{"formula": "Au", "sg": "Im-3m", "xc": "WC", "average band velocity magnitude at EF [10⁵ m/s]": 14.05}
{"formula": "tetragonal cadmium antimonide", "sg": "P4/mmm", "xc": "SCAN", "remark": "doubtful", "average band velocity magnitude at EF [10⁵ m/s]": 10.42}
{"formula": "tetragonal TlGaBi2", "sg": "P-4m2", "case": "on the lattice of InGaBi2", "xc": "GGA-PBEsol", "average band velocity magnitude at EF [10⁵ m/s]": 6.493}
{"formula": "InGaNSb", "sg": "Pmm2", "xc": "GGA-PBE", "average band velocity magnitude at EF [10⁵ m/s]": 7.210}
{"formula": "NiGeSe2", "sg": "P4mm", "xc": "r²SCAN+rVV10", "average band velocity magnitude at EF [10⁵ m/s]": 4.789}
{"formula": "hexagonal tantalum nitride", "sg": "P63mc", "xc": "LAK", "remark": "doubtful", "average band velocity magnitude at EF [10⁵ m/s]": 2.600}
{"formula": "BiI", "sg": "Pm-3m", "xc": "PBE+D3(BJ)", "average band velocity magnitude at EF [10⁵ m/s]": 8.056, "ΔE (vs. C2/m phase) [meV/atom]": 471.3}
{"formula": "hexagonal cadmium telluride", "sg": "P63/mmc", "xc": "GGA-PBEsol", "average band velocity magnitude at EF [10⁵ m/s]": 4.552}
{"formula": "rhombohedral Mn2PBr", "sg": "R3m", "case": "at 3 GPa", "xc": "rev-vdW-DF2", "average band velocity magnitude at EF [10⁵ m/s]": 2.143, "maximum local spin moment [Bohr magnetons]": 3.317}
{"formula": "trigonal AgCu2In", "sg": "P3m1", "xc": "GGA-PBE", "average band velocity magnitude at EF [10⁵ m/s]": 9.281}
{"formula": "layered LiTiO2", "sg": "R-3m", "case": "on the lattice of LiCrO2", "xc": "GGA-PBEsol", "remark": "doubtful", "average band velocity magnitude at EF [10⁵ m/s]": 3.970}
{"formula": "L12 Au3Ni", "xc": "LDA", "average band velocity magnitude at EF [10⁵ m/s]": 5.268}
{"formula": "VPt3", "sg": "Pm-3m", "xc": "WC", "remark": "doubtful", "average band velocity magnitude at EF [10⁵ m/s]": 2.550}
{"formula": "orthorhombic VTiSi2", "sg": "Cmmm", "xc": "LAK", "remark": "doubtful", "average band velocity magnitude at EF [10⁵ m/s]": 3.817}
{"formula": "nickeline (nickel arsenide)", "sg": "P63/mmc", "case": "+2.25% uniaxial strain along [11-20], other dimensions held", "xc": "GGA-PBE", "remark": "doubtful", "average band velocity magnitude at EF [10⁵ m/s]": 5.113}
{"formula": "rhombohedral InNbO2", "sg": "R-3m", "xc": "GGA-PBEsol", "average band velocity magnitude at EF [10⁵ m/s]": 5.194}
{"formula": "Au3Cu", "sg": "Pm-3m", "case": "-1% uniaxial strain along [001]", "xc": "GGA-PBEsol", "average band velocity magnitude at EF [10⁵ m/s]": 8.251, "E(ε) − E(0) [meV/atom]": 0.254, "σ_uniaxial (tensile > 0) [GPa]": -0.597}
{"formula": "NiCu3", "sg": "Pm-3m", "case": "on the lattice of PtCu3", "xc": "WC", "average band velocity magnitude at EF [10⁵ m/s]": 3.946, "maximum local spin moment [Bohr magnetons]": 0.000}
{"formula": "L12 trinickel silicide", "case": "on the lattice of Ni3Ge", "measured": "unstrained Ni3Si (Pm-3m): Young's modulus 139.3 GPa", "xc": "r²SCAN", "average band velocity magnitude at EF [10⁵ m/s]": 1.708, "G_Hill [GPa]": 96.19, "Young's modulus (Voigt–Reuss–Hill average) [GPa]": 244.2, "second-order elastic constant C11 [GPa]": 273.7, "second-order elastic constant C12 [GPa]": 127.8, "second-order elastic constant C44 [GPa]": 115.7}
{"formula": "ZrN", "sg": "P63/mmc", "case": "+3% biaxial strain in the (0001) plane, other dimensions held", "xc": "LDA", "remark": "doubtful", "average band velocity magnitude at EF [10⁵ m/s]": 4.621}
{"formula": "trigonal RuCrN2", "sg": "P3m1", "case": "on the lattice of RuWN2", "xc": "GGA-PBEsol", "remark": "doubtful", "average band velocity magnitude at EF [10⁵ m/s]": 2.004}
{"formula": "ZrNbMo2", "sg": "P2/m", "xc": "r²SCAN", "remark": "doubtful", "average band velocity magnitude at EF [10⁵ m/s]": 4.621}
{"formula": "hexagonal HfZrN2", "sg": "P-6m2", "case": "+0.75% biaxial strain in the (10-10) plane", "xc": "vdW-DF-C09", "remark": "doubtful", "average band velocity magnitude at EF [10⁵ m/s]": 4.792}
{"formula": "alpha-titanium", "sg": "P63/mmc", "xc": "GGA-PBE", "remark": "doubtful", "average band velocity magnitude at EF [10⁵ m/s]": 2.549}
{"formula": "tetragonal indium bismuthide", "sg": "P4/nmm", "xc": "GGA-PBE", "remark": "doubtful: the k-mesh, or the interpolation on it, may be too coarse", "average band velocity magnitude at EF [10⁵ m/s]": 6.189}
{"formula": "cubic TiNbRu2", "sg": "Fm-3m", "case": "at 5 GPa", "xc": "GGA-PBE", "average band velocity magnitude at EF [10⁵ m/s]": 3.349}
{"formula": "hexagonal NiCd", "sg": "P-6m2", "xc": "GGA-PBEsol", "remark": "doubtful", "average band velocity magnitude at EF [10⁵ m/s]": 4.221}
{"formula": "orthorhombic CaCuOSe", "sg": "Pmmm", "xc": "GGA-PBE", "average band velocity magnitude at EF [10⁵ m/s]": 5.012}
{"formula": "L12 Ni3Ge", "sg": "Pm-3m", "measured": "C11 263 GPa (single crystal), C12 143 GPa (L12), C44 103 GPa (L12)", "xc": "vdW-DF2", "average band velocity magnitude at EF [10⁵ m/s]": 1.502, "G_Hill [GPa]": 67.78, "Young's modulus (Voigt–Reuss–Hill average) [GPa]": 177.8, "second-order elastic constant C11 [GPa]": 225.9, "second-order elastic constant C12 [GPa]": 122.7, "second-order elastic constant C44 [GPa]": 81.32}
{"formula": "rhombohedral Zr2PO", "sg": "R-3m", "case": "at 7.5 GPa", "xc": "GGA-PBEsol", "average band velocity magnitude at EF [10⁵ m/s]": 5.339}
{"formula": "TlScTe2", "sg": "P4/mmm", "xc": "GGA-PBEsol", "average band velocity magnitude at EF [10⁵ m/s]": 3.764, "second-order elastic constant C11 [GPa]": 56.42, "second-order elastic constant C12 [GPa]": 64.22, "second-order elastic constant C13 [GPa]": 32.74, "second-order elastic constant C33 [GPa]": 97.98, "second-order elastic constant C44 [GPa]": -4.35}
{"formula": "trigonal palladium disulfide", "sg": "P-3m1", "case": "at 3 GPa", "xc": "PW91", "remark": "doubtful", "average band velocity magnitude at EF [10⁵ m/s]": 4.420}